[r2SCAN] ZrSi2C3 [Imm2], +1.5% uniaxial strain along [010]: lowest q = 0 optical phonon frequency ν_opt (minus sign if imaginary) = 179.5 1/cm
[HSE06+D3(BJ)] 2H-TaS₂, +3% uniaxial deformation along [11̄00], cell otherwise fixed (remark: without LO-TO splitting): maximum zone-center phonon frequency (no LO-TO splitting) = 418 1/cm; vs experiment: unstrained TaS2 (2H, P63/mmc): highest zone-centre phonon = 400 cm⁻¹ (Raman spectroscopy)
[LDA] yttrium gallium nitride (Y₃GaN) [Pm3̄m], uniaxial strain ∥ [001]: +0.8%: calculated electronic band gap = 0.00 eV
[PET-OMat-S (machine-learned potential)] WMoSi2C4 [P3m1], -1% uniaxial strain along [0001]: lowest q = 0 optical phonon frequency ν_opt (minus sign if imaginary) = 57.37 1/cm
[r2SCAN] Hf₂Ga intermetallic [I4/mmm]: ρ = 11.96 g/cm^3, mean nearest-neighbor separation = 2.900 Å, a-axis lattice constant = 3.336 Å, c = 10.64 Å, average nearest-neighbor distance at the 14-coordinate Hf site = 3.157 Å
[r2SCAN] manganese telluride (MnTe) [P4₂/mnm] (remark: not the ground state): largest atomic spin magnetic moment = 4.632 Bohr magnetons; vs experiment: MnTe (NiAs type, P63/mmc): ordered moment = 5 μB (for Mn)
[PBEsol+DMFT] L12 Ni₃Pt [Pm3̄m], (110) in-plane biaxial strain of +1%: max. long-lived d moment (PM state) = 0.340 Bohr magnetons, largest unscreened (instantaneous) d-shell local moment = 1.058 Bohr magnetons, quasiparticle mass renormalization = 2.054
[mBJ] barium lead strontium oxide (Ba₂PbSrO₄) [Cmmm] (remark: doubtful): electron effective mass = 1.09 m₀
[HISS] Al₂In₂AsBi₃ [Pmm2]: calculated electronic band gap = 0.00 eV
[PET-OMAD-S (machine-learned potential)] indium nitride (InN): atomic volume = 15.5 Å3/atom; vs experiment: volume = 15.39 Å³/atom (diffraction)
[SCAN] scandium telluride (Sc₄Te₃) [R3̄m] (remark: doubtful: it includes the strain energy of another functional's geometry): E_f = -0.98 eV per atom
[MS2] AlGaHgS₃Se [P1]: electron effective mass = 0.21 m₀